* hcp Y (P63/mmc), at 2 GPa: DFT (LDA) near-Fermi-level density of states (DOS, window half-width ≈ 0.2 eV) 1.840 states/eV per atom, average Fermi velocity 2.664 10⁵ m/s
* InI (Cmcm), P = 4 GPa: DFT-PBEsol cell parameter a 4.568 Å, b-axis lattice constant 11.94 Å, unit-cell edge length c 4.461 Å, density 6.597 g/cm3, mean nearest-neighbour distance 3.117 Å, minimum first-shell coordination distance d$_{min}$ of I 3.117 Å [measured: InI (Cmcm): a = 4.75, b = 12.76, c = 4.91 Å (diffraction, on the paper's own axes); InI (orthorhombic, Cmcm) at ambient pressure: density 5.39 g/cm³ (calculated from unit cell)]
* Ga2AlPAs2 (I-4m2): DFT-PBEsol C$_{13}$ 54.31 GPa, C$_{33}$ 117.0 GPa, C$_{44}$ 56.42 GPa, Poisson's ratio (Voigt–Reuss–Hill average) 0.252, estimated Vickers hardness (empirical correlation) 6.739 GPa, isotropic aggregate V$_P$ 5.536 km s⁻¹
* GaBAs2 (P-4m2): DFT-PBEsol speed of sound (shear waves, polycrystal) 3.538 km s⁻¹, Debye temperature derived from elastic moduli 446.0 K
* LaNi2B2C (I4/mmm): DFT-PBEsol cell parameter a 3.747 Å, unit-cell edge length c 9.724 Å, density 7.054 g/cm3, mean nearest-neighbour distance 1.886 Å [measured: a = 3.801 Å (298 K)]
* RbO$_3$I (R3m): DFT-PBEsol C$_{33}$ 41.91 GPa, C$_{44}$ 18.51 GPa, Poisson's ratio (Voigt–Reuss–Hill average) 0.229, isotropic aggregate V$_P$ 3.275 km s⁻¹, speed of sound (shear waves, polycrystal) 1.941 km s⁻¹, Debye temperature derived from elastic moduli 244.9 K
* zinc-blende SiGe (F$\bar{4}$3m): DFT (r2SCAN) mixing energy relative to Ge and Si in the Fd$\bar{3}$m structure 22.64 meV atom⁻¹
* cubic BAs (F$\bar{4}$3m), ε_[001] = +1.6%, uniaxial: DFT-PBEsol isotropic aggregate V$_P$ 7.649 km s⁻¹, speed of sound (shear waves, polycrystal) 4.942 km s⁻¹, Debye temperature derived from elastic moduli 675.1 K [measured: unstrained BAs (zincblende, F-43m): Debye temperature 800 K]
* AlWCO (P3m1): DFT-PBEsol frequency of the lowest Γ-point optical mode (negative values denote imaginary frequencies) 112.6 1/cm
* rock-salt ZrN, (001)-plane biaxial strain: -1.5%: DFT-PBE volume 11.8 Å³/atom [measured: unstrained ZrN (Fm-3m): volume 11.99 Å³/atom (diffraction)]
* CuAl (P63/mmc): DFT-PBEsol density 5.649 g/cm3, mean nearest-neighbour distance 2.578 Å, cell parameter a 2.750 Å, unit-cell edge length c 8.125 Å, Cu-site bond length averaged over the 12 nearest neighbours 2.664 Å [measured: CuAl (η, C2/m): density 5.31 g/cm³]
* rock-salt MgS: DFT (LDA) extraordinary minus ordinary refractive index 0.000